GaPtMn2 [Pmmm]; DFT (PBEsol); mean atomic volume 14 Å³ per atom
MgSiN2 [P3m1]; HSE06 hybrid DFT; computed bandgap energy 2.7 eV; vs experimental value: MgSiN2 (Pna21): band gap = 5.6 eV (X-ray emission and absorption)
Al4RhRu3 [P4/mmm], P4/mmm order with 33% unlike pairs; DFT (PBEsol) (remark: doubtful); N(E) within ~0.4 eV of E_F 0.603 states/eV per atom
PbSnO2 [P4/nmm], -1.6% biaxial strain in the (001) plane; PBE+D3(BJ); lowest optical-branch frequency at the BZ center (negative for an imaginary mode) 40.23 1/cm
CoLi2GeO4 [P2/m], -1% uniaxial strain along [010]; DFT (PBEsol); computed bandgap energy 0.0 eV
Rb2SnI6 (rubidium hexaiodostannate) [Fm-3m], +2.4% biaxial strain in the (001) plane; DFT (PBE); ρ 4.096 g/cm3; mean nearest-neighbour distance 3.190 Å; shortest I–X distance (X in the first shell) 2.892 Å; longest center-to-vertex distance in the I coordination polyhedron 2.914 Å; (001) out-of-plane strain -3.022 %
NaNiPO4 (sodium nickel phosphate) [Pnma]; PBE+U; unit-cell edge length a 11.36 Å; lattice constant b 6.448 Å; cell length c 4.689 Å
BiZnCu6 [Pmm2]; r2SCAN meta-GGA; ρ 9.802 g/cm3; mean nearest-neighbour distance 2.535 Å; unit-cell edge length a 4.218 Å; lattice constant b 5.596 Å; cell length c 4.706 Å; average Zn-site bond length (12 nearest neighbors) 2.650 Å
ordered Sn0.5Si0.25Ge0.25O2 [Cmmm], at 4 GPa; DFT (PBEsol); unit-cell edge length a 6.321 Å; lattice constant b 6.442 Å; cell length c 5.990 Å; ρ 6.346 g/cm3; mean nearest-neighbour distance 1.853 Å; shortest Si–X distance (X in the first shell) 1.774 Å
Mo (molybdenum) [Im-3m]; RPBE; mean atomic volume 16 Å³ per atom; vs experimental value: volume = 15.57 Å³/atom (diffraction)
B2Al2Sb3As [R3m]; PBE+D3 (remark: doubtful: it includes the strain energy of another functional's geometry); formation energy from the elements 0.3 eV atom⁻¹
ordered Ga0.5Al0.5Sb [Cm], +0.8% biaxial strain in the (001) plane; PET-MAD-S 1.6 (machine-learned potential); mean atomic volume 30 Å³ per atom
SnSi3 [P-4m2]; DFT (PBE) (remark: doubtful: the gap is so narrow that the bands may be inverted); hole effective mass (harmonic mean over directions) 0.152 mₑ
Mo2WNbSe8 [Pmm2]; rev-vdW-DF2; formation energy from the elements -0.7 eV atom⁻¹
ordered Sr0.5Ca0.5O [R-3m], -2.4% uniaxial strain along [0001]; rigid-ion Morse (force field); strain energy per atom 2.723 meV/atom; uniaxial stress (+ tensile, − compressive) -2.283 GPa
C11b molybdenum disilicide; DFT (PBEsol); lowest optical-branch frequency at the BZ center (negative for an imaginary mode) 278.6 1/cm
TeBr2 (tellurium dibromide) [P4_2/mnm]; MACE-MPA-0 (machine-learned potential) (remark: doubtful: it includes the strain energy of another functional's geometry); formation energy from the elements -0.4 eV atom⁻¹
Pt3Fe3TaSc [P-4m2], +1% biaxial strain in the (001) plane; DFT (PBE); unit-cell edge length a 3.886 Å; cell length c 7.852 Å; ρ 13.70 g/cm3; mean nearest-neighbour distance 2.696 Å; shortest Sc–X distance (X in the first shell) 2.748 Å; longest center-to-vertex distance in the Sc coordination polyhedron 2.861 Å
ReMo3S8 [P-6m2], at 1 GPa; GFN1-xTB (tight binding) (remark: doubtful: it relaxed to a cell whose proportions differ from the given one's by over 8%); N(E) within ~0.4 eV of E_F 0.211 states/eV per atom
ordered RuGe0.5Si0.5 [P4/mmm], -2% biaxial strain in the (110) plane; DFT (PBEsol); computed bandgap energy 0.0 eV; vs experimental value: unstrained RuGe0.5Si0.5 (alloy, P213): band gap = 0.2 eV (electrical transport)
cubic BTO, -1.6% uniaxial strain along [110]; SevenNet-l3i5 (machine-learned potential) (remark: without LO-TO splitting); top zone-centre optical mode 470 1/cm; vs experimental value: unstrained BaTiO3 (P4mm): highest zone-centre phonon = 515 cm⁻¹ (single crystal, Raman)
Fe3GeS4O [P-6m2], -1.2% biaxial strain in the (0001) plane; DFT (PBE); unit-cell edge length a 6.954 Å; cell length c 3.628 Å; ρ 4.202 g/cm3; mean nearest-neighbour distance 2.253 Å; shortest S–X distance (X in the first shell) 2.272 Å; longest center-to-vertex distance in the S coordination polyhedron 2.462 Å
MoSeTe [P-6m2], +4.5% shear strain between [11-20] and [0001]; r²SCAN+rVV10; strain energy per atom 2.346 meV/atom; σ_shear 0.682 GPa
bromellite (beryllia), +1.6% biaxial strain in the (10-10) plane; revPBE+D3(BJ); strain energy per atom 7.661 meV/atom; avg. in-plane stress (+ = tension) 9.090 GPa
Na3AgO2 [R-3m]; MACE-MPA-0+D3(BJ) (machine-learned potential); single-crystal elastic constant C11 51.33 GPa; single-crystal elastic constant C12 40.08 GPa; single-crystal elastic constant C13 24.05 GPa; single-crystal elastic constant C33 30.83 GPa; single-crystal elastic constant C44 -2.46 GPa
MgCd2ZnO4 [P3m1], -1.5% biaxial strain in the (11-20) plane, other dimensions held; AM05; computed bandgap energy 0.4 eV
HfSiC2 [P3m1]; DFT (PBE); ρ 7.163 g/cm3; mean nearest-neighbour distance 1.989 Å; unit-cell edge length a 3.341 Å; cell length c 11.06 Å; average Hf-site bond length (4 nearest neighbors) 2.136 Å
Pb2HfTiO6 [R3m]; r2SCAN meta-GGA (remark: doubtful: it includes the strain energy of another functional's geometry); formation energy from the elements -2.6 eV atom⁻¹
MnSr2BaO5 [I4/mcm]; PBE+U; mean atomic volume 16 Å³ per atom
InGa3N4 [Pm], +2% uniaxial strain along [010], other dimensions held; HSE06@PBE; computed lowest direct bandgap 1.878 eV; vs experimental value: In0.25Ga0.75N (alloy, wurtzite, P63mc): band gap = 2.71 eV (film, spectroscopic ellipsometry)
PbSrP [P-6m2]; AM05; N(E) within ~0.2 eV of E_F 0.350 states/eV per atom; mean Fermi velocity ⟨v_F⟩ 6.440 10⁵ m/s
TaHfC2 [P4/mmm]; DFT (PBEsol) (remark: without LO-TO splitting); top zone-centre optical mode 639 1/cm